Simulation summary

## Nb$_{2}$AlC MAX phase (#194)
PBEsol results
lattice constant a: 3.091 Å
lattice constant c: 13.84 Å
density: 6.518 g/cm³
mean distance to the nearest neighbour: 2.340 Å
shortest distance between two atoms: 2.169 Å
observed: a = 3.103, c = 13.83 Å, density 6.34 g/cm³ (polycrystal)

## Cs2AgInCl6 double perovskite (#225), neutral V_Cs, calculated in a cell of 30 atoms
PBEsol results
mean outward shift of the defect site's first shell of neighbours: 0.064 Å
largest shift of a host atom: 0.105 Å

## marcasite-type OsP2 (Pnnm)
PBEsol results
lattice constant a: 5.095 Å
lattice constant b: 5.889 Å
lattice constant c: 2.911 Å
density: 9.591 g/cm³
mean distance to the nearest neighbour: 2.275 Å
mean distance from Os to its 6 nearest neighbours: 2.364 Å
observed: a = 5.084, b = 5.874, c = 2.904 Å (120 K, diffraction, on the paper's own axes), density 9.541 g/cm³ (x-ray)

## Zn5S4Te (I-4m2), (100) surface, 7.8 Å film
PET-OMat-S (machine-learned potential) results
surface energy: 0.31 J/m2

## rhombohedral MoS$_{2}$, 2D sheet, 3-layer-thick film
LDA results
calculated band gap: 0.95 eV

## Li$_{2}$NbBiO$_{6}$ (#146), molybdenum substitutional on bismuth, 1 out of 4
PBEsol results
calculated widest gap near the Fermi level: 1.465 eV
calculated gap between filled and empty levels: 0.000 eV

## BiSbS$_{3}$ (#5), neutral antisite antimony on the bismuth sublattice, cell size N$_{atoms}$ = 30
HSE06+D3(BJ) results
calculated widest gap near the Fermi level: 1.535 eV
calculated gap between filled and empty levels: 1.535 eV

## InAlO3 (P63/mmc)
PBE0@PBE results
calculated smallest direct gap: 5.063 eV

## AlB$_{3}$N$_{4}$ (11$\bar{2}$0) surface (#156), 5.4 Å thick layer
PBE results
surface energy: 0.02 J/m2

## Hf$_{2}$SSe$_{3}$ (#6), 2D sheet, 2-layer-thick film
r2SCAN+D3(BJ) results
remark: doubtful
ionization energy: 5.94 eV

## rhombohedral CrCl$_{3}$, 2D sheet, 2-layer-thick film
LDA results
ionization energy: 6.62 eV

## CoNi2Al3 (Cmmm), (100) surface, 6.1 Å film
PBE results
density of states within about 0.2 eV of the Fermi level: 0.505 states/eV per atom

## TaMo3Se8 (Cm), sheet, 2 layers
LDA results
work function: 5.64 eV

## HfNCl (Pmmn), sheet, 2 layers
PBE0@PBE results
electron affinity: 3.17 eV

## GaAl$_{5}$As$_{6}$ (#6)
PBEsol results
energy of formation: -0.41 eV/atom

## In2GaAlO6 (R3), neutral O vacancy (site 1 of 2), 40-atom cell
PBEsol results
mean outward shift of the defect site's first shell of neighbours: -0.032 Å
largest shift of a host atom: 0.394 Å

## wurtzite MgTe (P63mc), (10-10) surface, 8.0 Å film
LDA results
calculated smallest direct gap: 2.321 eV
observed: bulk MgTe (β, wurtzite, P63mc): band gap 3.49 eV (direct)

## Ag2In3 (P-3m1), (10-10) surface, 12.2 Å film
PBEsol results
surface energy: 0.75 J/m2

## Ga$_{3}$Te$_{2}$Se (#8), 2D sheet, 1 monolayer
LDA results
calculated smallest direct gap: 1.612 eV
observed: Ga3Te2Se (alloy, C2/m): band gap 1.78 eV (nanostructure, room-temperature photoluminescence)

## zincblende HfC (110) surface, 8.8 Å thick layer
r2SCAN results
ionization energy: 3.10 eV

## PtTe$_{2}$ (#164), arsenic substitutional on tellurium, 1 out of 18
r2SCAN+D3(BJ) results
lattice constant a: 4.025 Å
lattice constant c: 5.242 Å
mean distance from the doped site to its 3 nearest neighbours: 2.571 Å
change in volume per atom: -1.517 %

## LiAuAsCl (#59)
SevenNet-l3i5 (machine-learned potential) results
volume: 23.1 Å³/atom

## NaMoSO (R3m), (11-20) surface, 7.6 Å film
optB86b-vdW results
remark: doubtful: the cells may differ in a second way, such as a distortion that only some of them made, so their differences needn't come from the stated change
density of states within about 0.2 eV of the Fermi level: 0.378 states/eV per atom

## Ge$_{2}$SiC (010) surface (#8), 7.9 Å thick layer
r2SCAN results
calculated band gap: 0.00 eV

## SnPbTe2 (P4/nmm), neutral Pb vacancy, 32-atom cell, from the pure elements
PBEsol results
defect formation energy: 1.42 eV

## WMo$_{3}$Se$_{8}$ (#25), iron substitutional on molybdenum (site 2 of 3), 1 out of 6
PBE+D3(BJ) results
lattice constant a: 3.287 Å
lattice constant b: 12.67 Å
lattice constant c: 5.680 Å
mean distance from the doped site to its 6 nearest neighbours: 2.458 Å
change in volume per atom: -0.263 %

## Cu$_{2}$STe (#99)
LDA results
volume: 17.9 Å³/atom

## Ga$_{4}$N$_{3}$Cl$_{3}$ (#8), 2D sheet, 2-layer-thick film
LDA results
remark: doubtful
ionization energy: 6.96 eV

## AlIr (R-3m), neutral Al vacancy, 32-atom cell, Al-rich
PET-MAD-S 1.6 (machine-learned potential) results
defect formation energy: 2.67 eV

## HfSTe (P3m1)
r2SCAN+rVV10+SOC results
density of states within about 0.2 eV of the Fermi level: 0.162 states/eV per atom
mean Fermi velocity: 3.634 10⁵ m/s

## ScZnAlO$_{4}$ (#74), neutral antisite zinc on the scandium sublattice, 28-atom supercell, elemental reference states
LDA results
defect formation energy: 6.84 eV

## InGaSe$_{2}$ (#160), 2D sheet, 1 monolayer
PBE+D3 results
remark: doubtful: it includes the strain energy of another functional's geometry
energy of formation: -0.48 eV/atom